Computed values

Crystal	Space group	Theory	Cell volume per atom [Å³ per atom]	experiment
DyAl2PBr6	P2/c	r2SCAN+rVV10	35.5	-
orthorhombic YMo2N5	Cmm2	r2SCAN	13.7	-
rhombohedral Ti3VN4	R-3m	r2SCAN	9.4	-
SrCrSnAs2	Pbcm	r2SCAN+rVV10	24.2	-
tetragonal TiCu3P2	P4/mmm	r2SCAN+rVV10	12.8	-
rhombohedral CuFeO2	R-3	HSE06	15.6	CuFeO2 (R-3m): volume 11.41 Å³/atom (diffraction)
orthorhombic Fr2SbH	Cmcm	r2SCAN+rVV10	40.1	-
HgGe2Bi2	C2/m	r2SCAN+rVV10	29.2	-
SnNb2O5	P-1	r2SCAN+rVV10	14.0	-
monoclinic Au2Al3Si5	P2_1/m	r2SCAN	19.3	-
triclinic Mg2WSe5	P1	r2SCAN+rVV10	22.5	-
tetragonal Mg2ZrCr	P4/nmm	r2SCAN	20.2	-
tetragonal V2AgAl	P4/mmm	r2SCAN	15.0	-
HgCdTeSe	R3m	r2SCAN+rVV10	31.6	-
monoclinic YW4B	P2_1/c	r2SCAN	16.5	-
tetragonal MgPdCu	P4mm	r2SCAN	14.4	-